Computed values

Compound  Space group  System  Theory  Result  measured
Sn2S3  C2/m  -  DFT (PBEsol)  electronic density of states near the Fermi level (within about 0.2 eV) 0.442 states/eV per atom  -
NbTi2Si2C5  P3m1  -  HSE06 hybrid DFT  electronic density of states near the Fermi level (within about 0.2 eV) 0.294 states/eV per atom  -
Hf2C  P-3m1  on the lattice of Ta2C  DFT (PBEsol)  electronic density of states near the Fermi level (within about 0.2 eV) 0.545 states/eV per atom; mean Fermi velocity ⟨v_F⟩ 3.609 10⁵ m/s; VRH shear modulus G 104.6 GPa; polycrystalline Young's modulus (Hill) 275.9 GPa; elastic stiffness coefficient c11 492.3 GPa; elastic stiffness coefficient c12 135.6 GPa  -
TaAgCu  P4/nmm  -  vdW-DF3-opt2  electronic density of states near the Fermi level (within about 0.2 eV) 0.410 states/eV per atom  -
Zn4N  Pm-3m  -  DFT-LDA  electronic density of states near the Fermi level (within about 0.2 eV) 0.310 states/eV per atom  -
Ba3Au4In2  C2/m  -1.6% uniaxial strain along [010]  OFR2  electronic density of states near the Fermi level (within about 0.2 eV) 0.631 states/eV per atom  -
YCoAlGa  Cmc21  -  DFT (PBEsol)  electronic density of states near the Fermi level (within about 0.2 eV) 0.761 states/eV per atom; VRH shear modulus G 44.99 GPa; polycrystalline Young's modulus (Hill) 117.1 GPa; Poisson's ratio ν_H in the Hill approximation 0.301; isotropic aggregate V_P 5.135 km/s; transverse sound velocity v_t of the polycrystalline aggregate 2.738 km/s  -
L12 NbRu3  -  -1.2% uniaxial strain along [110]  SCAN  electronic density of states near the Fermi level (within about 0.2 eV) 1.073 states/eV per atom; mean Fermi velocity ⟨v_F⟩ 4.874 10⁵ m/s  -
TiBi  P63/mmc  started as NiAs type  HSE06 hybrid DFT  electronic density of states near the Fermi level (within about 0.2 eV) 0.605 states/eV per atom; mean Fermi velocity ⟨v_F⟩ 3.462 10⁵ m/s  -
Cu6Sn  R-3m  +0.75% biaxial strain in the (10-10) plane  r2SCAN meta-GGA  electronic density of states near the Fermi level (within about 0.2 eV) 0.284 states/eV per atom; energy relative to the unstrained structure 0.630 meV atom⁻¹; mean in-plane stress σ_∥ (positive = tensile) 0.811 GPa  -
Ba2C2Br  C2/c  -  DFT (PBEsol)  electronic density of states near the Fermi level (within about 0.2 eV) 0.383 states/eV per atom  -
TaRhCoPt  Pmmm  +1% uniaxial strain along [001]  LDA (VWN)  electronic density of states near the Fermi level (within about 0.2 eV) 0.766 states/eV per atom; mean Fermi velocity ⟨v_F⟩ 2.806 10⁵ m/s; spin polarization P close to the Fermi level -1.85 %; highest spin moment of any atom 0.210 μB  -
AgIn2LaBi2  P-3m1  -  WC  electronic density of states near the Fermi level (within about 0.2 eV) 0.574 states/eV per atom  -
C15 ZrCr2  Fd-3m  +1.5% biaxial strain in the (111) plane  r2SCAN meta-GGA  electronic density of states near the Fermi level (within about 0.2 eV) 0.615 states/eV per atom; energy relative to the unstrained structure 4.611 meV atom⁻¹; mean in-plane stress σ_∥ (positive = tensile) 3.363 GPa  -
MnRhAs  P-62m  spins up-up-down  DFT (PBEsol)  electronic density of states near the Fermi level (within about 0.2 eV) 0.906 states/eV per atom; spin polarization P close to the Fermi level -4.29 %; highest spin moment of any atom 3.336 μB; energy difference ΔE with respect to the FM-initialised solution 181.1 meV per Mn atom  MnRhAs (P-62m): ordered moment = 3.55 μB (for Mn, roughly, at 6 K, by neutron diffraction)
RuSi2  P4/mmm  -  WC  electronic density of states near the Fermi level (within about 0.2 eV) 0.280 states/eV per atom; mean Fermi velocity ⟨v_F⟩ 4.129 10⁵ m/s  -